According to DFT (PBE), HfZrTiGeO8 in I-4 (+1% biaxial strain in the (001) plane) has a unit-cell parameter a of 4.995 Å, a unit-cell edge length c of 10.49 Å, a crystal density of 6.577 g/cm3, a mean nearest-neighbour (NN) spacing of 1.891 Å, a shortest Hf–neighbor distance in the first coordination shell of 2.133 Å and a maximum first-shell bond length around hafnium of 2.297 Å.

At the DFT (PBE) level, Li2NbBiO6 in R3 shows a cell volume per atom of 12.5 Å3/atom.

According to r2SCAN meta-GGA, Pb3HfTi2O9 in Cmmm (remark: doubtful) has a harmonic mean of the directional hole effective masses of 0.503 m₀.

At the DFT (PBEsol) level, CaZn2PSb in P3m1 shows a heat of formation of -0.52 eV per atom.

At the revTPSS level, Ge3SiO8 in P2/m (+2% biaxial strain in the (100) plane) shows a harmonic mean of the directional hole effective masses of 1.523 m₀, an energy difference ΔE with respect to the unstrained lattice of 9.399 meV per atom and a mean biaxial stress (tension positive) of 8.354 GPa.

According to HSE06@PBE, a sheet of WMo2S6 (+1.6% biaxial strain in its plane) has an ionization energy of 6.02 eV.

At the HSE06@PBE level, a sheet of GeSe (+0.8% uniaxial strain along a shortest lattice vector) shows a calculated energy band gap of 1.24 eV.

According to DFT-LDA, t-hafnium(IV) oxide (at 8 GPa) (remark: without LO-TO splitting) has a highest-frequency Γ mode without LO–TO splitting of 704 cm⁻¹. Experimentally, HfO2 (P21/c) at ambient pressure has a highest zone-centre phonon of 773 cm⁻¹ (Raman scattering).

According to PBE+D3(BJ), HfZrSnS6 in P3m1 (-1% biaxial strain in the (0001) plane) has a lattice strain Δd/d_0 of the (0001) planes of 0.492 %.

According to PBE+D3(BJ), Ga8Te3Se3S2 in P3m1 (remark: doubtful) has a crystal density of 4.980 g/cm3.

At the PBE+U level, Sr3IrCrO6 in R-3c shows a cell volume per atom of 13.8 Å3/atom.

At the DFT (PBEsol) level, ZrVTe8 in P422 shows a crystal density of 6.775 g/cm3, a mean nearest-neighbour (NN) spacing of 2.827 Å, a unit-cell parameter a of 6.432 Å, a unit-cell edge length c of 6.891 Å and an average nearest-neighbor distance at the 8-coordinate V site of 2.815 Å.

According to WC+SOC, VWN in P4/nmm (on the lattice of ZrWN) has a density of states within about 0.2 eV of the Fermi energy of 0.461 states/eV per atom.

According to PW91, NaLiCu2Se2 in P4mm (+3% uniaxial strain along [001]) (remark: without LO-TO splitting) has a highest-frequency Γ mode without LO–TO splitting of 208 cm⁻¹.

According to GFN1-xTB (tight binding), GaP in R-3m has a cell volume per atom of 23.6 Å3/atom. When GaP (F-43m) is measured, the volume is 20.24 Å³/atom (diffraction).

At the PBE+D3 level, LiAlPI in P63mc (+2% biaxial strain in the (0001) plane) (remark: doubtful) shows a density of states within about 0.2 eV of the Fermi energy of 0.172 states/eV per atom.

According to optB88-vdW, Sn2Cd2SSe3 in Pm (at 2 GPa) has a calculated energy band gap of 0.00 eV.

According to DFT-LDA, YPdSn in F-43m has a heat of formation of -0.92 eV per atom.

At the PET-OMat-S (machine-learned potential) level, a sheet of tungsten(IV) selenide shows a wavenumber of the lowest-lying optical phonon at the Brillouin zone centre (negative if imaginary) of 168.0 cm⁻¹.

According to r2SCAN meta-GGA, Nb6CN2 in P-3m1 has a unit-cell parameter a of 3.130 Å, a unit-cell edge length c of 14.65 Å, a crystal density of 7.980 g/cm3, a mean nearest-neighbour (NN) spacing of 2.178 Å, a shortest N–neighbor distance in the first coordination shell of 2.169 Å and a maximum first-shell bond length around nitrogen of 2.175 Å.

At the DFT (PBEsol) level, ilmenite magnesium metastannate (at 2.5 GPa) shows a m_e* of 0.29 m₀.

At the CHGNet 0.3.0 (machine-learned potential) level, ZrN in P63/mmc (-0.5% biaxial strain in the (0001) plane) shows a cell volume per atom of 12.2 Å3/atom. Experiment gives unstrained ZrN (Fm-3m) a volume of 11.99 Å³/atom (diffraction).

At the EAM (force field) level, D023 titanium trialuminide in I4/mmm shows a second-order elastic constant C44 of 28.03 GPa, a VRH Poisson's ratio of 0.307, an aggregate compressional wave velocity V_P of 5.028 km/s, a polycrystalline transverse sound velocity of 2.655 km/s and a Debye temperature (elastic) of 343.6 K.

According to DFT (PBEsol), vanadyl molybdate in P4/n (remark: doubtful: the cells may differ in a second way, such as a distortion that only some of them made, so their differences needn't come from the stated change) has a density of states within about 0.4 eV of the Fermi energy of 0.248 states/eV per atom, a spin polarization near the Fermi level of 23.09 % and a largest on-site spin moment of 0.543 μ_B. In the lab, it shows an ordered moment of 0.41 μB (for V, 2 K, neutron powder diffraction).

At the SevenNet-l3i5 (machine-learned potential) level, RuIrGeSi in P4mm (+1% biaxial strain in the (001) plane) (remark: without LO-TO splitting) shows a highest-frequency Γ mode without LO–TO splitting of 329 cm⁻¹.

At the DFT (PBE) level, YSc2GaN4 in R3m shows a m_e* of 0.34 m₀.

At the GFN1-xTB (tight binding) level, AlGa2P3 in I-4m2 (+2% biaxial strain in the (001) plane) shows an energy difference ΔE with respect to the unstrained lattice of 5.473 meV per atom and a mean biaxial stress (tension positive) of 1.943 GPa.

According to DFT (PBE), MgZn3Te4 in Pmm2 has a wavenumber of the lowest-lying optical phonon at the Brillouin zone centre (negative if imaginary) of 46.16 cm⁻¹.

At the DFT (PBE) level, Al8C3Si3 in Cm (-1% biaxial strain in the (001) plane) shows a calculated energy band gap of 0.00 eV.

According to DFT-LDA, Ga4Se3S in P3m1 (-3% biaxial strain in the (0001) plane) has a calculated energy band gap of 1.35 eV.

At the MACE-MPA-0 (machine-learned potential) level, PbSi5C3Ge3 in P3m1 (+2.25% uniaxial strain along [1-100]) shows a cell volume per atom of 17.2 Å3/atom.

At the GFN1-xTB (tight binding) level, TaNbW2Se8 in Pmm2 (-3.6% biaxial strain in the (010) plane, other dimensions held) shows a density of states within about 0.4 eV of the Fermi energy of 0.524 states/eV per atom, an energy difference ΔE with respect to the unstrained lattice of 26.50 meV per atom and a mean biaxial stress (tension positive) of -6.530 GPa.